{"compound": "wolframite indium orthotantalate", "experimental value": "highest zone-centre phonon 829 cm⁻¹ (powder, Raman scattering)", "method": "DFT (PBEsol)", "remark": "without LO-TO splitting", "maximum zone-center phonon frequency (no LO-TO splitting) [1/cm]": 804}
{"compound": "ilmenite-type SnTiO3", "space_group": "R-3, rhombohedral", "experimental value": "highest zone-centre phonon 706 cm⁻¹ (powder, 300 K, Raman)", "method": "DFT (r2SCAN)", "remark": "without LO-TO splitting", "maximum zone-center phonon frequency (no LO-TO splitting) [1/cm]": 705}
{"compound": "TlInSeCl6", "space_group": "I-4", "system": "-1.6% uniaxial strain along [001]", "method": "DFT (r2SCAN)", "remark": "without LO-TO splitting", "maximum zone-center phonon frequency (no LO-TO splitting) [1/cm]": 291}
{"compound": "NaInSTe", "space_group": "Cc, monoclinic", "method": "DFT (r2SCAN)", "remark": "without LO-TO splitting", "maximum zone-center phonon frequency (no LO-TO splitting) [1/cm]": 314}